Simulation summary

PBEsol predicts that ordered Cs0.5Rb0.5LiSe (P4mm) has a Debye temperature derived from elastic moduli of 197.0 K.
r2SCAN gives NaLaZrO4 (P4/nmm) a conduction-band effective mass of 0.99 m₀.
PBEsol predicts that NdRh2Pt3 (Cmmm) has a lattice constant a of 5.239 Å, a lattice parameter b of 9.204 Å, a c-axis lattice parameter of 4.325 Å, a theoretical density of 14.89 g/cm^3, a ⟨dNN⟩ of 2.699 Å and a mean bond length at the Nd site for 18-fold coordination of 3.290 Å.
r2SCAN predicts that gamma-TeO2 (+3% shear strain between [010] and [001]) (remark: without LO-TO splitting) has a highest-frequency Γ mode without LO–TO splitting of 813 cm^-1. In the lab, unstrained TeO2 (P43212) shows a highest zone-centre phonon of 786 cm⁻¹ (single crystal, 85 K, Raman scattering).